Relaxed structures from a DFT study of interstitial As in HfSiO4 (I41/amd)

They can include metastable forms and reference structures, such as a clean host or a free molecule. Learned potentials proposed many of the starting structures, and made any amorphous part.

A periodic cell (AsHf42O168Si42, atomic moments summing to 0.7 μB), relaxed in r2SCAN:
253
Lattice="-13.1625 0 5.9708 -6.5812 -13.1625 0 3.2906 3.2906 14.927" pbc="T T T"
O -4.505 -8.221 0.312
Si -3.294 -4.926 0.741
O -6.626 -10.283 1.116
O -6.675 -12.739 1.274
O -9.877 -12.735 1.82
O -3.293 -6.14 1.822
O -3.292 -3.712 1.823
Si -6.581 -4.928 2.24
Hf -3.313 -1.641 2.241
Si -6.68 -11.4 2.277
O -7.793 -8.231 2.651
O -5.366 -8.227 2.651
O -1.257 -1.684 2.657
O -5.377 -1.64 2.656
O -11.954 -11.523 3.316
O -7.876 -11.458 3.342
O -7.798 -4.938 3.315
O -5.364 -4.928 3.317
O -5.477 -11.291 3.394
Hf -9.91 -11.518 3.745
Si -6.581 -8.218 3.738
Hf -9.869 -4.948 3.719
Hf -3.295 -4.927 3.731
Si -6.594 -1.642 3.736
O -9.883 -9.448 4.144
O -9.87 -7.019 4.144
O -3.296 -6.999 4.146
O -9.827 -2.88 4.099
O -3.307 -0.43 4.146
O -3.301 -2.862 4.15
O 0.035 -0.443 4.745
O -13.156 -9.451 4.801
O -6.615 -9.412 4.847
O -13.159 -7.023 4.803
O -6.576 -6.995 4.808
O -6.587 -2.861 4.81
O -6.6 -0.43 4.822
Hf -13.169 -11.52 5.218
Hf -6.588 -11.507 5.238
Si -9.876 -8.235 5.225
Hf -13.174 -4.969 5.207
Hf -6.583 -4.933 5.225
Si -9.881 -1.7 5.216
Si -3.297 -1.645 5.227
O -17.614 -11.213 5.469
O -11.092 -11.518 5.643
O -8.659 -11.532 5.648
O -15.225 -11.43 5.56
O -11.097 -4.957 5.635
O -8.661 -4.955 5.633
O -4.509 -4.934 5.637
O -2.077 -4.944 5.64
O -11.135 -1.906 6.227
O -15.234 -8.207 6.294
O -11.094 -8.245 6.302
O -8.663 -8.233 6.307
O -4.508 -8.219 6.305
O -8.674 -1.709 6.313
O -4.512 -1.651 6.306
O -2.077 -1.629 6.303
Si -9.873 -11.528 6.722
Si -16.424 -11.399 6.665
Hf -13.164 -8.248 6.715
Hf -6.589 -8.226 6.718
Si -9.877 -4.984 6.709
Si -3.293 -4.937 6.716
Hf -13.212 -1.786 6.727
Hf -6.579 -1.649 6.723
O -13.168 -10.312 7.132
O -6.568 -10.311 7.132
O -13.157 -6.196 7.133
O -6.587 -6.157 7.129
O -13.237 -3.804 7.091
O -6.576 -3.728 7.125
O -6.546 0.424 7.148
O 0.015 0.419 7.118
As -11.146 0.268 7.667
O -9.865 -10.312 7.799
O -16.385 -10.232 7.809
O -9.88 -6.196 7.791
O -3.295 -6.153 7.794
O -9.856 -3.797 7.822
O -3.284 -3.72 7.795
O -3.286 0.42 7.799
O -9.186 0.533 7.803
Si -13.137 -11.517 8.223
Hf -9.874 -8.251 8.211
Hf -16.447 -8.2 8.212
Hf -3.294 -8.23 8.202
Si -13.171 -4.986 8.214
Si -6.582 -4.941 8.209
Hf -3.278 -1.646 8.209
Si 0.013 1.631 8.206
Hf -9.796 -1.781 8.25
O -11.942 -8.251 8.629
O -14.375 -8.226 8.632
O -7.799 -8.237 8.624
O -5.367 -8.23 8.618
O -12.023 -2.019 8.638
O -7.744 -1.718 8.626
O -5.334 -1.649 8.631
O -1.204 -1.643 8.616
O -11.906 -11.524 9.287
O -14.384 -4.955 9.293
O -11.952 -4.964 9.289
O -7.795 -4.951 9.293
O -5.364 -4.936 9.285
O -1.203 1.634 9.284
O 1.226 1.632 9.289
O -14.292 -11.418 9.376
Hf -16.353 -11.473 9.72
Si -13.157 -8.236 9.709
Si -6.581 -8.232 9.7
Hf -9.873 -4.974 9.709
Hf -3.288 -4.933 9.696
Si -13.197 -1.729 9.707
Si -6.543 -1.659 9.713
Si 0.011 -1.642 9.696
Hf -3.272 1.635 9.703
O -9.862 -9.457 10.122
O -16.439 -9.429 10.13
O -9.872 -7.028 10.119
O -3.304 -7.009 10.103
O -9.833 -2.888 10.138
O -3.277 -2.862 10.114
O -9.833 -0.44 10.107
O -3.273 -0.431 10.117
O -13.136 -9.435 10.808
O -6.577 -9.448 10.781
O -13.161 -7.017 10.786
O -6.576 -7.018 10.783
O -13.245 -2.886 10.845
O -6.557 -2.869 10.796
O -6.569 -0.431 10.779
O 0.013 -0.426 10.776
Si -16.452 -8.21 11.202
Si -9.869 -8.241 11.2
Si -3.304 -8.231 11.169
Hf -13.168 -4.953 11.209
Hf -6.579 -4.943 11.194
Si -9.859 -1.646 11.197
Si -3.281 -1.646 11.194
Hf 0.011 1.644 11.194
Hf -6.546 1.651 11.212
O -17.655 -11.534 11.594
O -15.225 -11.518 11.618
O -8.653 -4.957 11.61
O -11.088 -4.942 11.606
O -4.505 -4.921 11.595
O -2.07 -4.927 11.598
O -4.487 1.641 11.611
O -2.057 1.644 11.611
O 2.079 1.679 11.621
O -15.235 -8.217 12.279
O -11.082 -8.23 12.281
O -8.651 -8.232 12.275
O -4.505 -8.228 12.272
O -11.086 -1.657 12.262
O -8.648 -1.644 12.281
O -4.499 -1.642 12.272
O -2.068 -1.64 12.274
Hf -13.158 -8.233 12.692
Hf -6.585 -8.23 12.689
Si -9.871 -4.941 12.686
Si -3.289 -4.914 12.67
Hf -13.16 -1.658 12.684
Hf -6.574 -1.651 12.69
Hf 0.001 -1.64 12.68
Si -9.873 1.637 12.688
Si -3.273 1.646 12.69
O -13.156 -10.307 13.11
O -6.581 -10.299 13.104
O -13.16 -6.159 13.103
O -6.567 -6.157 13.102
O -13.152 -3.726 13.118
O -6.579 -3.724 13.099
O -6.576 0.422 13.106
O 0 0.431 13.097
O -3.314 -6.133 13.741
O -16.456 -10.306 13.762
O -9.865 -10.3 13.765
O -9.873 -6.156 13.766
O -9.868 -3.723 13.762
O -3.286 -3.707 13.761
O -9.868 0.422 13.768
O -3.284 0.431 13.768
Hf -3.277 -8.182 14.121
Hf -9.868 -8.227 14.179
Si -13.158 -4.945 14.186
Si -6.575 -4.938 14.179
Hf -9.865 -1.65 14.177
Hf -3.287 -1.635 14.177
Si -6.582 1.637 14.186
Si -0.012 1.644 14.178
O -14.382 -8.238 14.591
O -11.945 -8.235 14.594
O -7.789 -8.227 14.585
O -5.351 -8.234 14.59
O -7.794 -1.656 14.59
O -5.36 -1.653 14.59
O -11.936 -1.645 14.587
O -1.222 -1.629 14.594
O -14.378 -4.944 15.258
O -11.939 -4.945 15.26
O -7.792 -4.939 15.256
O -5.359 -4.927 15.258
O -7.8 1.64 15.264
O -5.365 1.641 15.263
O -1.225 1.647 15.259
O 1.204 1.632 15.258
Si -13.166 -8.238 15.669
Si -6.574 -8.228 15.668
Hf -9.864 -4.936 15.668
Hf -3.287 -4.909 15.661
Si -6.578 -1.652 15.668
Hf -9.868 1.642 15.677
Hf -3.297 1.649 15.672
O -16.47 -9.448 16.068
O -9.861 -9.443 16.075
O -9.861 -7.011 16.078
O -9.861 -2.861 16.077
O -3.286 -2.853 16.086
O -9.872 -0.427 16.089
O -3.295 -0.421 16.089
O -13.168 -7.011 16.736
O -6.586 -7.009 16.742
O -13.158 -2.857 16.744
O -6.584 -0.433 16.738
O -13.168 -9.453 16.75
O -6.577 -2.866 16.752
Si -9.871 -8.228 17.153
Hf -13.152 -4.926 17.157
Hf -6.577 -4.943 17.163
Si -9.868 -1.648 17.16
Hf -6.584 1.642 17.171
O -11.072 -4.924 17.56
O -8.646 -4.941 17.573
O -8.656 1.644 17.595
O -4.513 1.662 17.578
O -15.251 -8.242 18.208
O -11.085 -8.236 18.221
O -11.087 -1.661 18.236
O -8.654 -1.649 18.242
Hf -13.157 -8.191 18.632
Si -9.865 -4.946 18.648
Si -9.87 1.663 18.679
O -13.103 -6.09 19.007
O -13.17 -3.689 19.066
O -6.61 2.861 19.119
O -9.931 0.414 19.727
O -9.835 2.864 19.788
Si -13.154 -4.915 20.133
O -11.956 -1.657 20.552

A periodic cell (AsHf42O168Si42, charge +2, atomic moments summing to 0.8 μB), relaxed in r2SCAN with forces of up to 0.13 eV/Å left:
253
Lattice="-13.1625 0 5.9708 -6.5812 -13.1625 0 3.2906 3.2906 14.927" pbc="T T T"
Si -3.299 -4.92 0.752
O -6.635 -12.726 1.124
O -6.542 -10.281 1.15
O -9.879 -12.718 1.823
O -3.29 -6.136 1.845
O -3.296 -3.705 1.828
Si -6.56 -11.538 2.234
Hf -3.288 -1.636 2.239
Si -6.592 -4.867 2.256
O -7.812 -8.197 2.647
O -5.373 -8.219 2.599
O -1.209 -1.644 2.647
O -5.358 -1.627 2.65
O -11.922 -11.503 3.319
O -7.776 -11.49 3.299
O -7.808 -4.905 3.326
O -5.367 -4.909 3.316
Hf -9.84 -11.514 3.728
Si -6.568 -8.222 3.715
Hf -9.885 -4.951 3.736
Hf -3.295 -4.911 3.745
Si -6.572 -1.639 3.732
O -9.876 -9.443 4.139
O -9.893 -7.021 4.144
O -3.29 -7.017 4.143
O -9.88 -2.894 4.146
O -3.292 -2.849 4.142
O -3.278 -0.417 4.141
O -13.181 -9.453 4.823
O -6.559 -9.445 4.782
O -13.197 -7.026 4.816
O -6.567 -7.007 4.792
O -6.575 -2.856 4.81
O -6.564 -0.421 4.811
O 0.005 -0.417 4.805
Hf -13.078 -11.523 5.23
Hf -6.557 -11.511 5.224
Si -9.867 -8.234 5.226
Hf -13.17 -4.959 5.227
Hf -6.588 -4.932 5.226
Si -9.863 -1.688 5.229
Si -3.287 -1.634 5.223
O -15.131 -11.569 5.614
O -11.044 -11.512 5.637
O -8.624 -11.508 5.626
O -11.1 -4.959 5.64
O -8.665 -4.958 5.636
O -4.515 -4.935 5.636
O -2.088 -4.932 5.638
O -17.49 -11.935 5.739
O -15.24 -8.167 6.35
O -11.084 -8.237 6.305
O -8.646 -8.231 6.293
O -4.507 -8.227 6.306
O -11.083 -1.652 6.302
O -8.646 -1.665 6.301
O -4.504 -1.636 6.302
O -2.072 -1.638 6.299
Si -9.828 -11.513 6.719
Hf -13.131 -8.231 6.734
Hf -6.576 -8.22 6.707
Si -9.879 -4.964 6.714
Si -3.302 -4.934 6.72
Hf -13.158 -1.683 6.729
Hf -6.573 -1.651 6.723
Si -16.206 -11.682 6.8
O -13.139 -10.302 7.141
O -6.568 -10.289 7.119
O -13.168 -6.164 7.136
O -6.595 -6.154 7.121
O -13.169 -3.733 7.134
O -6.593 -3.723 7.121
O -6.556 0.429 7.144
O 0.016 0.445 7.123
O -16.35 -10.374 7.789
O -9.846 -10.296 7.793
O -9.879 -6.173 7.797
O -3.302 -6.147 7.806
O -9.879 -3.748 7.795
O -3.301 -3.717 7.801
O -3.267 0.434 7.791
O -9.679 0.341 7.903
Si -13.128 -11.516 8.225
Si -6.567 -11.502 8.204
Hf -9.86 -8.233 8.216
Hf -3.293 -8.221 8.218
Si -13.172 -4.948 8.216
Si -6.602 -4.938 8.201
Hf -9.856 -1.71 8.242
Hf -3.288 -1.635 8.205
Hf -16.421 -8.183 8.27
O -14.372 -8.231 8.641
O -11.942 -8.228 8.626
O -7.793 -8.216 8.616
O -5.357 -8.214 8.63
O -7.788 -1.676 8.627
O -11.944 -1.637 8.617
O -5.358 -1.644 8.626
O -1.221 -1.617 8.611
O -18.481 -11.554 9.246
O -14.342 -11.505 9.313
O -11.915 -11.513 9.298
O -14.389 -4.936 9.293
O -11.956 -4.941 9.29
O -7.814 -4.936 9.288
O -5.385 -4.937 9.274
O -1.202 1.659 9.285
O 1.227 1.667 9.288
Hf -9.853 -11.512 9.701
Si -13.149 -8.225 9.717
Si -6.581 -8.211 9.697
Hf -9.89 -4.955 9.705
Hf -3.331 -4.92 9.698
Si -13.159 -1.64 9.704
Si -6.574 -1.643 9.706
Si -0.009 -1.614 9.689
Hf -16.413 -11.55 9.751
O -16.457 -9.437 10.101
O -9.876 -9.44 10.116
O -9.885 -7.012 10.117
O -3.282 -6.991 10.149
O -9.878 -2.879 10.124
O -3.283 -2.851 10.119
O -3.283 -0.415 10.11
O -9.877 -0.449 10.156
O -13.152 -9.439 10.794
O -6.597 -9.425 10.781
O -13.165 -7.005 10.788
O -6.592 -7 10.785
O -13.162 -2.855 10.78
O -6.583 -2.855 10.788
O -6.585 -0.422 10.781
O -0.004 -0.408 10.783
Hf -13.141 -11.511 11.206
Si -16.455 -8.233 11.204
Si -9.898 -8.226 11.193
Si -3.266 -8.22 11.205
Hf -13.178 -4.929 11.195
Hf -6.616 -4.918 11.184
Si -9.878 -1.669 11.217
Si -3.292 -1.626 11.191
Hf 0.006 1.671 11.183
O -17.653 -11.507 11.609
O -15.228 -11.51 11.619
O -11.111 -4.936 11.608
O -8.679 -4.936 11.614
O -4.543 -4.866 11.564
O 2.079 1.626 11.6
O -4.497 1.66 11.611
O -2.062 1.669 11.608
O -2.092 -4.917 11.68
O -4.524 -8.255 12.258
O -15.241 -8.23 12.281
O -11.107 -8.221 12.279
O -8.682 -8.214 12.271
O -11.096 -1.664 12.289
O -8.659 -1.663 12.29
O -4.51 -1.605 12.269
O -2.076 -1.622 12.275
Si -16.444 -11.511 12.702
Hf -13.175 -8.218 12.693
Hf -6.645 -8.207 12.661
Si -9.9 -4.93 12.689
Si -3.377 -4.848 12.682
Hf -13.166 -1.635 12.688
Hf -6.588 -1.634 12.687
Hf -0.002 -1.584 12.674
Si -3.281 1.679 12.683
O -13.158 -10.286 13.114
O -6.574 -10.272 13.101
O -13.19 -6.145 13.105
O -6.609 -6.142 13.106
O -13.188 -3.709 13.104
O -6.609 -3.709 13.103
O -6.579 0.438 13.102
O 0.005 0.459 13.1
O -16.446 -10.294 13.778
O -9.874 -10.272 13.766
O -9.906 -6.145 13.769
O -3.55 -6.04 13.784
O -9.901 -3.72 13.775
O -3.376 -3.638 13.77
O -9.868 0.432 13.774
O -3.278 0.466 13.764
Hf -3.492 -8.369 14.108
Hf -9.904 -8.209 14.179
Si -13.196 -4.926 14.173
Si -6.648 -4.921 14.177
Hf -9.88 -1.645 14.186
Hf -3.3 -1.574 14.169
Si -6.577 1.653 14.182
Si 0.005 1.674 14.181
O -14.388 -8.201 14.614
O -11.959 -8.195 14.613
O -7.842 -8.211 14.59
O -5.437 -8.207 14.582
O -11.951 -1.622 14.594
O -7.807 -1.65 14.599
O -5.371 -1.63 14.595
O -1.223 -1.637 14.594
O -1.255 -4.649 15.174
O -14.402 -4.929 15.277
O -11.988 -4.931 15.268
O -7.853 -4.934 15.262
O -5.453 -4.881 15.293
O -7.789 1.644 15.267
O -5.36 1.647 15.263
O -1.21 1.671 15.259
O 1.223 1.657 15.259
Si -13.174 -8.197 15.686
Si -6.644 -8.212 15.679
Hf -9.91 -4.933 15.667
Hf -3.461 -4.764 15.697
Si -6.59 -1.653 15.671
Hf -9.865 1.645 15.673
Hf -3.283 1.678 15.671
O -16.422 -9.437 16.103
O -9.864 -9.428 16.086
O -9.871 -6.997 16.089
O -9.903 -2.87 16.096
O -3.333 -2.792 16.098
O -9.867 -0.431 16.089
O -3.288 -0.383 16.085
O -6.598 -6.992 16.746
O -13.187 -2.839 16.727
O -13.151 -9.439 16.755
O -13.174 -7.011 16.816
O -6.596 -2.864 16.759
O -6.584 -0.441 16.754
Hf -13.203 -4.886 17.113
Si -9.839 -8.213 17.157
Hf -6.646 -4.926 17.186
Si -9.881 -1.648 17.167
Hf -6.568 1.6 17.15
O -11.149 -4.986 17.602
O -8.702 -4.936 17.584
O -8.642 1.624 17.584
O -4.498 1.649 17.577
O -11.062 -8.225 18.23
O -8.666 -1.664 18.249
O -11.099 -1.634 18.245
O -15.238 -8.236 18.311
Hf -13.068 -8.361 18.6
Si -9.869 1.586 18.644
Si -9.914 -4.952 18.665
O -13.077 -3.684 18.994
O -6.53 2.802 19.037
O -13.266 -6.176 19.276
O -9.868 0.395 19.744
O -9.895 2.805 19.725
Si -13.091 -4.758 20.162
O -11.957 -1.648 20.567
As -14.679 -6.78 20.7

A periodic cell (AsHf42O168Si42, charge +4, atomic moments summing to 0.9 μB), relaxed in r2SCAN with forces of up to 0.15 eV/Å left:
253
Lattice="-13.1625 0 5.9708 -6.5812 -13.1625 0 3.2906 3.2906 14.927" pbc="T T T"
O -4.497 -8.257 0.312
Si -3.285 -4.941 0.727
O -6.652 -12.7 1.06
O -6.829 -10.131 1.637
O -3.279 -6.16 1.806
O -3.285 -3.728 1.81
O -9.885 -12.692 1.868
As -5.722 -11.522 1.854
Si -6.583 -4.893 2.238
Hf -3.296 -1.691 2.212
O -5.349 -8.059 2.593
O -1.227 -1.658 2.631
O -7.842 -8.219 2.661
O -5.356 -1.635 2.654
Si -8.02 -9.97 2.972
O -11.93 -11.453 3.31
O -7.798 -4.951 3.32
O -5.37 -4.947 3.316
O -7.951 -11.541 3.43
Si -6.492 -8.082 3.699
Hf -3.278 -4.964 3.719
Hf -9.875 -4.878 3.75
Si -6.578 -1.625 3.727
Hf -9.987 -11.76 3.886
O -9.516 -9.495 4.074
O -9.873 -7.04 4.103
O -3.288 -7.032 4.134
O -3.289 -2.924 4.138
O -9.859 -2.835 4.147
O -3.314 -0.54 4.175
O -6.812 -9.583 4.304
O -13.183 -9.46 4.799
O -13.146 -7.032 4.795
O -6.592 -2.847 4.803
O -0.06 -0.466 4.828
O -6.558 -0.407 4.807
O -6.553 -7.037 4.88
Hf -13.196 -11.515 5.242
Si -9.771 -8.245 5.194
Hf -13.163 -4.967 5.206
Hf -6.573 -4.883 5.235
Si -9.879 -1.615 5.221
Hf -6.621 -11.634 5.269
Si -3.297 -1.761 5.26
O -17.725 -11.465 5.645
O -15.255 -11.515 5.613
O -2.08 -4.954 5.624
O -11.079 -4.94 5.62
O -8.651 -4.949 5.63
O -4.514 -4.946 5.631
O -8.691 -11.606 5.71
O -11.11 -11.538 5.677
O -11.03 -8.34 6.211
O -4.555 -8.279 6.26
O -15.22 -8.239 6.298
O -8.584 -8.224 6.295
O -4.519 -1.695 6.316
O -2.079 -1.698 6.321
O -11.104 -1.638 6.293
O -8.666 -1.613 6.305
Si -16.442 -11.504 6.692
Hf -13.127 -8.237 6.688
Si -9.871 -4.951 6.712
Si -3.293 -4.951 6.709
Hf -13.166 -1.731 6.701
Hf -6.586 -1.629 6.724
Si -9.898 -11.543 6.784
Hf -6.564 -8.143 6.846
O -6.598 -10.279 7.039
O -13.163 -10.302 7.123
O -13.141 -6.176 7.107
O -13.158 -3.746 7.125
O -6.591 -3.698 7.123
O -6.591 0.439 7.131
O 0.002 0.435 7.132
O -6.575 -6.115 7.157
O -16.484 -10.297 7.793
O -9.873 -10.304 7.818
O -9.872 -6.179 7.776
O -3.309 -6.175 7.774
O -9.875 -3.73 7.785
O -3.295 -3.741 7.799
O -9.932 0.442 7.778
O -3.33 0.404 7.841
Si -13.137 -11.511 8.213
Si -6.58 -11.475 8.181
Hf -16.389 -8.197 8.194
Hf -9.861 -8.238 8.225
Hf -3.259 -8.238 8.182
Si -13.156 -4.971 8.202
Si -6.585 -4.89 8.228
Hf -9.87 -1.676 8.205
Hf -3.293 -1.668 8.233
O -14.355 -8.235 8.609
O -11.924 -8.231 8.585
O -7.779 -8.21 8.644
O -5.36 -8.21 8.641
O -11.965 -1.603 8.605
O -7.804 -1.632 8.619
O -5.372 -1.637 8.622
O -1.214 -1.648 8.621
O -14.361 -11.511 9.283
O -11.931 -11.507 9.296
O -14.377 -4.969 9.272
O -11.94 -4.957 9.275
O -7.805 -4.913 9.294
O -5.369 -4.909 9.302
O -1.211 1.682 9.265
O 1.218 1.696 9.255
O -18.503 -11.702 9.461
Si -13.133 -8.232 9.685
Si -6.57 -8.212 9.738
Hf -9.877 -4.944 9.704
Hf -3.296 -4.937 9.691
Si -13.181 -1.665 9.691
Si -6.586 -1.629 9.701
Si 0.003 -1.641 9.698
Hf -3.275 1.637 9.729
Hf -16.345 -11.539 9.781
O -16.485 -9.453 10.092
O -9.846 -9.437 10.124
O -9.852 -7.014 10.114
O -3.28 -7.013 10.071
O -9.887 -2.864 10.099
O -3.288 -2.873 10.125
O -9.85 -0.439 10.109
O -3.28 -0.434 10.128
O -13.142 -9.446 10.764
O -6.581 -9.431 10.8
O -13.141 -7.02 10.766
O -6.581 -6.994 10.804
O -13.16 -2.882 10.762
O -6.582 -2.844 10.78
O -6.583 -0.411 10.78
O 0.008 -0.419 10.77
Si -3.28 -8.236 11.114
Si -16.464 -8.247 11.186
Si -9.857 -8.222 11.205
Hf -13.162 -4.948 11.181
Hf -6.584 -4.909 11.196
Si -9.875 -1.658 11.192
Si -3.285 -1.651 11.199
Hf 0.009 1.648 11.179
Hf -6.54 1.653 11.21
O -17.675 -11.515 11.623
O -15.229 -11.518 11.612
O -4.505 -4.971 11.623
O -2.073 -4.987 11.619
O -11.089 -4.942 11.597
O -8.654 -4.936 11.609
O 2.076 1.62 11.58
O -4.484 1.663 11.617
O -2.054 1.656 11.605
O -4.502 -8.24 12.203
O -15.25 -8.242 12.261
O -11.072 -8.221 12.279
O -8.646 -8.211 12.308
O -8.661 -1.653 12.271
O -11.099 -1.641 12.262
O -4.5 -1.642 12.28
O -2.069 -1.639 12.28
Hf -13.145 -8.222 12.665
Hf -6.604 -8.205 12.69
Si -3.287 -4.976 12.692
Si -9.877 -4.934 12.677
Hf -13.164 -1.681 12.704
Hf -6.585 -1.621 12.67
Hf 0.008 -1.638 12.679
Si -9.872 1.642 12.695
Si -3.263 1.673 12.691
O -13.148 -10.286 13.087
O -6.583 -10.272 13.114
O -13.172 -6.159 13.088
O -6.552 -6.138 13.116
O -13.173 -3.732 13.087
O -6.587 -3.696 13.087
O -6.564 0.449 13.094
O 0.009 0.441 13.092
O -3.263 -3.725 13.749
O -16.442 -10.301 13.755
O -9.833 -10.276 13.774
O -3.299 -6.174 13.834
O -9.873 -6.142 13.77
O -9.886 -3.719 13.76
O -9.867 0.425 13.766
O -3.273 0.455 13.769
Hf -3.331 -8.326 13.946
Hf -9.855 -8.208 14.197
Si -13.184 -4.944 14.167
Si -6.566 -4.904 14.161
Hf -9.874 -1.647 14.17
Hf -3.285 -1.591 14.15
Si -6.568 1.667 14.174
Si 0.003 1.656 14.17
O -14.364 -8.222 14.572
O -11.923 -8.215 14.582
O -5.303 -8.242 14.563
O -11.944 -1.657 14.587
O -7.794 -1.602 14.579
O -5.353 -1.603 14.584
O -1.22 -1.648 14.589
O -7.732 -8.103 14.687
O -11.965 -4.932 15.246
O -14.392 -4.939 15.256
O -7.794 -4.914 15.253
O -5.358 -4.839 15.257
O -7.786 1.663 15.25
O -5.352 1.675 15.254
O -1.201 1.651 15.267
O 1.224 1.661 15.252
Si -13.146 -8.211 15.645
Hf -9.928 -4.93 15.634
Hf -3.245 -4.791 15.581
Si -6.576 -1.552 15.642
Si -6.465 -8.214 15.699
Hf -9.864 1.624 15.65
Hf -3.286 1.672 15.673
O -16.436 -9.459 16.042
O -9.84 -9.421 16.09
O -9.879 -6.988 16.088
O -9.843 -2.881 16.083
O -3.321 -2.823 16.073
O -9.874 -0.444 16.074
O -3.286 -0.397 16.086
O -13.149 -9.42 16.737
O -13.15 -7.002 16.736
O -6.592 -2.775 16.732
O -6.15 -6.924 16.775
O -13.168 -2.854 16.753
O -6.563 -0.378 16.756
Hf -6.72 -4.724 17.069
Si -9.865 -8.204 17.159
Hf -13.175 -4.92 17.152
Si -9.864 -1.657 17.154
Hf -6.575 1.678 17.154
O -8.649 -4.988 17.59
O -11.091 -4.933 17.557
O -8.648 1.615 17.559
O -4.503 1.681 17.578
O -15.239 -8.236 18.187
O -11.075 -8.229 18.243
O -11.077 -1.665 18.237
O -8.643 -1.653 18.235
Hf -13.134 -8.211 18.591
Si -9.895 -4.955 18.648
Si -9.87 1.584 18.621
O -13.145 -6.163 19.059
O -13.159 -3.724 19.064
O -6.609 2.899 19.073
O -9.873 0.396 19.731
O -9.873 2.817 19.684
Si -13.139 -4.943 20.133
O -11.94 -1.652 20.55
